Measurements on Mg3BN3 (P63/mmc) find a volume of 12.46 Å³/atom (diffraction). r²SCANh gives Mg3BN3 (P4/mmm, no. 123) a volume per atom of 10.6 Å^3/atom.